DFT results

a Pourbaix diagram (r²SCAN, with tabulated energies of ions and oxides) gives tetragonal Na₃SbS₄ (pH: 7) a Pourbaix decomposition energy at pH 7 and 0.2 V of 0.33 eV atom⁻¹, a proportion of atoms other than O and H forming aqueous or gaseous species at 0.2 V and pH 7 of 69 % and a Pilling–Bedworth ratio for the O-containing solids formed at pH 7 and 0.2 V of 0.0.